Task: estimate the PET-OMAD-S (machine-learned potential) result for LaAgGa2 in R-3m (remark: without LO-TO splitting).
Answer: highest phonon wavenumber at q = 0 (without LO–TO splitting) 183 cm-1

Q: What does PBEsol give for HfPdGe in P-6m2 (remark: without LO-TO splitting)?
A: The highest phonon wavenumber at q = 0 (without LO–TO splitting) is 245 cm-1.

Q: What does rev-vdW-DF2 give for 2H-WSe2 (under biaxial strain of +2.25% in the (0001) plane) (remark: without LO-TO splitting)?
A: The highest phonon wavenumber at q = 0 (without LO–TO splitting) is 294 cm-1.
In experiments on unstrained WSe2 (P63/mmc), the highest zone-centre phonon is 310 cm⁻¹ (resonant Raman scattering).

Q: What does WC give for TaAu in Cmme (remark: without LO-TO splitting)?
A: The highest phonon wavenumber at q = 0 (without LO–TO splitting) is 190 cm-1.

Task: estimate the PBEsol result for Ca2AlGeP in P2_1/m (remark: without LO-TO splitting).
Answer: highest phonon wavenumber at q = 0 (without LO–TO splitting) 375 cm-1

Q: What does PBEsol give for K4IClBr2 in I-4 (remark: without LO-TO splitting)?
A: The highest phonon wavenumber at q = 0 (without LO–TO splitting) is 144 cm-1.

Task: estimate the r²SCAN result for MnCoP4 in P2/m (using the MnRuP4 cell parameters) (remark: without LO-TO splitting).
Answer: highest phonon wavenumber at q = 0 (without LO–TO splitting) 423 cm-1

Q: What does HSE06 give for 15R-SiC (under biaxial strain of +1.6% in the (11-20) plane) (remark: without LO-TO splitting)?
A: The highest phonon wavenumber at q = 0 (without LO–TO splitting) is 926 cm-1.
In experiments on unstrained SiC (15R, R3m), the highest zone-centre phonon is 965 cm⁻¹ (Raman).

Task: estimate the PET-OMat-S (machine-learned potential) result for ordered Si0.375Ge0.625 in Amm2 (remark: without LO-TO splitting).
Answer: highest phonon wavenumber at q = 0 (without LO–TO splitting) 446 cm-1

Q: What does PBEsol give for Mg4LaY in F-43m ((110) biaxial strain, ε∥ = -4.5%, ε⊥ = 0) (remark: without LO-TO splitting)?
A: The highest phonon wavenumber at q = 0 (without LO–TO splitting) is 368 cm-1.

Task: estimate the HSE06 result for Mg2TiO4 in Imma (remark: without LO-TO splitting).
Answer: highest phonon wavenumber at q = 0 (without LO–TO splitting) 832 cm-1
Experiment gives Mg2TiO4 (alloy, Fd-3m) a highest zone-centre phonon of 728 cm⁻¹ (Raman spectroscopy).

Q: What does HSE06+D3(BJ) give for SnS2 in R-3m (under biaxial strain of +0.8% in the (0001) plane) (remark: without LO-TO splitting)?
A: The highest phonon wavenumber at q = 0 (without LO–TO splitting) is 371 cm-1.
Experimentally, unstrained SnS2 (P-3m1) has a highest zone-centre phonon of 339 cm⁻¹ (single crystal, room-temperature far-infrared reflectivity).